Simulation summary

At the PET-OMat-S (machine-learned potential) level, a neutral Sn vacancy in NiAs-type SnCu [P63/mmc] (32-atom cell, Cu-rich) shows an energy of formation of 1.24 eV.

According to GGA-PBE, a $\mathrm{N_{O}}$ center (2-fold site) in lead titanate [Cmm2, #35] (doped at 1 in 24, biaxially strained by -2.4% in the (110) plane) has a total magnetization of the cell of 1 Bohr magnetons and a max. atomic spin moment m$_s$ of 0.486 Bohr magnetons.

At the r²SCAN level, In2GaAsSb2 [P3m1] shows an a of 4.436 Å and a c of 10.88 Å.

At the PBE0@PBE level, the (0001) surface of akimotoite (MgSiO3) [R-3] (9.2 Å film) shows an electron affinity χ of 0.63 eV.

At the rev-vdW-DF2 level, a neutral W-on-Mo antisite in WMoSeTe3 [P3m1] (24-atom cell) shows an average outward displacement of the defect's nearest neighbors of 0.000 Å and a displacement d$_{max}$ of the most displaced host atom of 0.008 Å.

According to PET-OMAD-S (machine-learned potential), scandium gallium aluminum nitride (Sc$_2$GaAl$_3$N$_6$) [C2/m, #12] has an incompressibility of 218 GPa.

At the PW91 level, a (0001) thin film of Mn$_3$Ir intermetallic (thickness ~8 Å, Al replacing the outermost Mn atoms) shows an electron work function of 4.82 eV.

At the LAK level, the (100) facet of stishovite (silica) (10.5 Å thick layer) shows an electron affinity χ of 3.52 eV. Experiment gives SiO2 (phase not stated) an electron affinity of 0.9 eV.

At the HSE level, a two-dimensional (2D) nanosheet of InSbSe$_3$ [R3m, #160] (2-layer stack) (remark: doubtful) shows an ionization potential (IP) of 6.21 eV.

According to PBE+D3(BJ), vanadium(III) oxychloride [Pmmn, #59] has a cell volume per atom of 16.1 Å3/atom. As measured, VOCl (Pmmn) has a volume of 16.44 Å³/atom (diffraction).

According to GGA-PBE, a neutral Ga vacancy in a sheet of InGaS2 (36-atom cell) (remark: doubtful) has an electron work function of 6.04 eV.

At the r²SCAN level, C substituting for N (site 4 of 4) in Ga2AlN2P [P3m1] (1 in 12) shows a substitution energy of 0.91 eV.

At the GGA-PBEsol level, the (11$\bar{2}$0) facet of Ga$_2$PAs [P3m1, #156] (5.9 Å thick layer) shows an ionization potential (IP) of 5.46 eV.

At the GGA-PBE level, a $\mathrm{Br_{Se}}$ center (site 1 of 5) in manganese zinc selenide (MnZn$_4$Se$_5$) [R3m, #160] (20% Br substitution) (remark: doubtful: the moment doesn't fit the electron count, so bands are partly filled on this k-mesh) shows a total magnetization of the cell of 4.152 Bohr magnetons and a max. atomic spin moment m$_s$ of 3.805 Bohr magnetons.

At the LDA level, a sheet of HfSSe [C2/m] (3 layers) shows an ionization potential (IP) of 5.93 eV.

At the r²SCAN level, a neutral Sr vacancy in Sr2MgB2S6 [C2/m] (33-atom cell, from the pure elements) (remark: doubtful: it includes the strain energy of another functional's geometry) shows an energy of formation of 6.08 eV.